Simulation summary

formula	symmetry	lab value	theory	volume [Å³/atom]
trigonal YSi₅	No. 164	-	r2SCAN	20
Sr2YCoO5	P1	-	r2SCAN+U	13
Y2Sc2ZrP3	Pnma	-	r2SCAN+rVV10	20
hexagonal YCoMnF₇	No. 186	-	r2SCAN+U	16
NaAgFe2S4	Pc	-	r2SCAN	22
tetragonal Y₄InN₅	No. 123	-	r2SCAN	17
hexagonal ZrTiMn₃Si	No. 186	-	r2SCAN	15
trigonal W₂CuSn	No. 143	-	r2SCAN	19
rhombohedral copper(II) sulphide (CuS)	No. 166	CuS (P63/mmc): volume 16.97 Å³/atom (diffraction)	r2SCAN+rVV10	17
tetragonal SrMn₂GaAsO₃	No. 107	-	r2SCAN	14
orthorhombic GeMo₂N₄	No. 36	-	r2SCAN	11
monoclinic GaBN₂	No. 4	-	r2SCAN	10